Computed values

Formula; Space group; System; Functional; Remark; Calculated band gap [eV]; experiment
NiV2O6; P-1; -; PBEsol0; -; 3.51; -
WZ indium phosphide; -; -; HSE; -; 1.54; InP (P63mc): band gap = 1.42 eV (nanostructure, 300 K, photoluminescence)
ZnSiN2; R3m; -; GW (G0W0@PBE); -; 1.77; -
FeRuSr2O6; Fm-3m; -; r²SCAN; doubtful: the gap is so narrow that the bands may be crossed or inverted; 0.12; -
CuAu-type InMg; -; +2% biaxial (110) strain at constant perpendicular cell length; PW91; -; 0.00; -
NiCoFe2B4; Pm; -1.5% (100) biaxial strain; GGA-PBEsol; -; 0.00; -
TaAu3S2Te2; Cmm2; -; GGA-PBE; -; 0.68; -
Cd4PbSe5; Imm2; +0.75% (010) biaxial strain; HSE06@PBE; -; 1.65; -
Pb2TeO5; C2/c; -; HSE06@PBE; -; 3.18; -
HgNb; Pmma; -; GGA-PBE; -; 0.00; -
WSeTe; P3m1; -; HSE; -; 0.90; -
MoWSe3Te; P3m1; +0.8% (0001) biaxial strain; HSE06@PBE; -; 1.16; -
ZnMgCl4; P-4m2; uniaxial [110] strain of -1%; r2SCAN+D3(BJ); -; 4.83; -
C54-titanium disilicide; -; -; SCAN; -; 0.00; band gap = 0 eV (a metal, no gap)
NiCo2Se4; Fd-3m; -; r²SCAN; -; 0.00; -
NiYSb; F-43m; -; GGA-PBEsol; -; 0.29; -
cubic cesium tin bromide; Pm-3m; -; HSE; -; 0.93; -
zinc metasilicate; R32; uniaxial [11-20] strain of +4.5%; GGA-PBEsol; -; 2.92; -
AlGa2N3; P3m1; P3m1 atomic arrangement with 33% mixed pairs; HSE; -; 3.78; AlGa2N3 (alloy, P63mc): band gap = 4.09 eV (film, photoluminescence peak)
In4Se3S; -; freestanding sheet; r²SCAN; -; 2.00; -
GeTeO4; Cmmm; at p = 5 GPa; GGA-PBEsol; -; 0.35; -
4H-barium manganite; -; -3% (11-20) biaxial strain; GGA-PBEsol; not the ground state; 0.00; -
SbBN2; P-3m1; -; DFT-LDA; -; 1.53; -
GaInAg2O4; P2/m; -; r2SCANh; -; 1.55; -
HgCdSSe; P3m1; -; GGA-PBEsol; -; 0.00; -
PbFCl-type BaFBr; -; uniaxial [110] strain of -1.2%; HSE; -; 5.99; unstrained BaFBr (P4/nmm): optical gap = 7.6 eV (excitation spectrum threshold)
CoRuMo2Si2; Pmmm; +1.2% (001) biaxial strain; BLYP; -; 0.00; -
AlScN2; R-3m; -; PBE0; -; 2.32; -
hexagonal boron nitride; -; -; PBE0@PBE; -; 5.53; band gap = 6.08 eV (hexagonal layered, two-photon excitation spectroscopy)
VTi2ZrC4; Pmmm; -2.4% (001) biaxial strain; GGA-PBEsol; -; 0.00; -
nickel(II) fluoride; P42/mnm; lattice fixed to that of MnF2; HSE03; -; 5.46; -
ZrCe3O8; C2/c; +1.2% (010) biaxial strain; GGA-PBEsol; -; 1.88; -